Calculated properties

NbPtCu4 in F-43m by PET-OMat-S (machine-learned potential) (remark: without LO-TO splitting) → maximum zone-center phonon frequency (no LO-TO splitting) 369 1/cm
ordered Mo0.25W0.75O3 in Pm, #6 by HSE06 → highest zone-center phonon frequency of the computed cell 1077 1/cm
ZnCN2 in R-3m by LDA → electron effective mass 0.66 m_0
TiZr2Si2 in P4/mbm, on the lattice of TiTa2Si2 by WC → average DOS within approximately ±0.2 eV of the Fermi level 0.883 states/eV per atom
MgLaZn2In in I-4m2 by PBEsol → cell volume per atom 21.8 Å3/atom
ordered AlAs0.5Sb0.5 in Pmn2_1, #31, under an applied pressure of 4.5 GPa by PBEsol → cell volume per atom 24.3 Å3/atom
indium oxide in Pbcn, #60 by HSE06 → cell volume per atom 12.3 Å3/atom; vs experiment: In2O3 (R-3c): volume 12.61 Å³/atom (diffraction)
hexagonal molybdenum phosphide, ε_biax = -1% in the (11-20) plane by r2SCAN (remark: without LO-TO splitting) → maximum zone-center phonon frequency (no LO-TO splitting) 419 1/cm; vs experiment: unstrained MoP (P-6m2): highest zone-centre phonon 409 cm⁻¹ (single crystal, Raman at room temperature)